Computed values

* Mg3Hf3Zr in P63/m, neutral Hf vacancy, 28-atom cell, from the pure elements: LDA (remark: doubtful: it includes the strain energy of another functional's geometry) E_form 1.96 eV
* (0 0 1) wolframite-type nickel molybdate surface, 9.7 Å film: LDA (remark: not the ground state; doubtful: the gap is so narrow that the bands may be crossed or inverted) theoretical band gap 0.06 eV; vs experiment: bulk NiMoO4 (P2/c): band gap = 1.7 eV (polycrystal, 295 K, optical reflectance edge)
* calcium peroxide (CaO2) in Pna21, (0 1 0) surface, 7.2 Å film: HSE06 surface energy σ 1.23 J m⁻²
* InAl6Sb7 in R3m, neutral Al vacancy (site 6 of 6), 42-atom cell: BEEF-vdW (remark: doubtful: the moment doesn't fit the electron count, so bands are partly filled on this k-mesh) total magnetic moment per cell 0.866 μB, max. atomic spin moment ms 0.093 μB
* Mo2SSe2Te in Cm, sheet, 3 layers: r²SCAN+D3(BJ) electron effective mass m* 0.61 m_e
* Ba2Au in I4/mcm: PBEsol bulk elastic modulus 23 GPa
* Ti3Au3Zn3Al2Ga in P-1: PBEsol theoretical band gap 0.00 eV
* CoPt2O6, (10-10) film, about 13 Å thick (on the ordered crystal's own axes): PBEsol N(E) within ~0.2 eV of EF 0.730 states/eV per atom, spin polarization around the Fermi energy -13.85 %, max. atomic spin moment ms 2.572 μB
* Cs2NaTiCl6, (110)-oriented slab, about 11 Å thick, with I for the outermost Cl: r²SCAN total magnetic moment per atom 0.10 μ_B/atom
* tungsten digermanide (WGe2) in I4/mmm, substitutional Ta impurity at the W site, 1 in 9: r²SCAN a 3.329 Å, lattice parameter c 8.208 Å, mean distance between the dopant and its 10 nearest neighbours 2.730 Å, change in cell volume per atom 0.673 %
* orthorhombic silicon disulfide, substitutional Cu impurity at the Si site, 1 in 12: MACE-MPA-0 (machine-learned potential) (remark: doubtful: it includes the strain energy of another functional's geometry) substitution energy E_sub 3.65 eV
* (0 0 1) MnP-type iron arsenide surface, 11.8 Å film: MACE-MPA-0 (machine-learned potential) (remark: not the ground state) surface energy σ 1.35 J m⁻²
* Ir3CuZn4 in I4/mmm, substitutional Li impurity at the Zn site, 12.5% Li: SOGGA N(E) within ~0.4 eV of EF 0.516 states/eV per atom
* RbHoS2 in R-3m: PBEsol+SOC (remark: not the ground state) total magnetic moment per atom 0.97 μ_B/atom
* Ta2TiPt2Se10 in P1: LDA N(E) within ~0.4 eV of EF 0.366 states/eV per atom
* wurtz-stannite copper zinc silicon sulfide: HISS theoretical max. energy gap near EF 3.316 eV, theoretical electronic gap between occupied and empty levels 3.316 eV; vs experiment: optical gap = 3.25 eV (orthorhombic wurtz-stannite, optical band edge)
* Zr2N2O in I4/mmm, (100) surface, 10.0 Å film: HSE06 E_vac − E_CBM 2.13 eV
* (1 1 0) Sc2FePt surface in P4/mmm, 4.5 Å film: HSE06 (remark: doubtful: it includes the strain energy of another functional's geometry) surface energy σ 1.94 J m⁻²
* MgNiSi in P4/nmm, substitutional Au impurity at the Ni site, 1 in 8: MS-PBEl N(E) within ~0.4 eV of EF 0.483 states/eV per atom
* Na2AgBi3ZrS8 in C2/m: HSE06 mass per unit volume 5.145 g/cc, mean NN distance 2.712 Å, a 13.72 Å, unit-cell parameter b 7.967 Å, lattice parameter c 8.103 Å, conventional unit-cell parameter β 124.7 °
* TaW3S5Se3 in P1: HSE06+D3(BJ) N(E) within ~0.4 eV of EF 0.181 states/eV per atom
* PbPo in Fm-3m, (001) surface, 6.6 Å film: TASK ionisation energy 4.40 eV
* SrCa8Mg4 in C2/m, substitutional Ta impurity at the Ca site (14-fold site), 1 in 16: r²SCAN+SOC N(E) within ~0.4 eV of EF 1.027 states/eV per atom
* ZrCu4Zn in F-43m, neutral antisite Cu on the Zr sublattice, 24-atom cell, from the pure elements: r²SCAN E_form 1.83 eV
* (11-20) Cs2Rb2HgBi2 surface in R-3m, 6.4 Å film: SevenNet-0 (machine-learned potential) surface energy σ 0.10 J m⁻²
* (1 0 0) LaIrSn3 surface in I4mm, 11.9 Å film: HSE06 N(E) within ~0.2 eV of EF 0.303 states/eV per atom
* Zr3Au2In in P4/mmm, substitutional W impurity at the Zr site (next to 4 Au, 4 In and 4 Zr), 1 in 12: optB88-vdW N(E) within ~0.4 eV of EF 0.869 states/eV per atom
* hafnium disilicide (HfSi2) in C2/c, substitutional Nb impurity at the Si site (next to 4 Hf and 4 Si), 1 in 20: r²SCAN+SOC N(E) within ~0.4 eV of EF 0.322 states/eV per atom
* silver tetrabromomercurate (Ag2HgBr4) in I-42m, neutral antisite Br on the Hg sublattice, 35-atom cell: r²SCAN+D4 total magnetic moment per cell 0.977 μB, max. atomic spin moment ms 0.089 μB
* Ta3RuSe8 in Cm, substitutional Sb impurity at the Se site (site 3 of 4), 1 in 16: LDA (remark: doubtful: the cells may differ in a second way, such as a distortion that only some of them made, so their differences needn't come from the stated change) N(E) within ~0.4 eV of EF 0.462 states/eV per atom
* La2PdZn4Ga3 in P-4m2, neutral Zn interstitial, 30-atom cell: r²SCAN+SOC N(E) within ~0.4 eV of EF 0.392 states/eV per atom
* Sb2SSe2 in C2/m: rMS-RPBEl onset of the high-absorption region (α ≥ 10/μm) 1.171 eV, R at 589 nm 55.88 %, index of refraction at 589 nm 5.251, k at 589 nm 2.921, index of refraction at 193 nm 0.949, k at 193 nm 1.621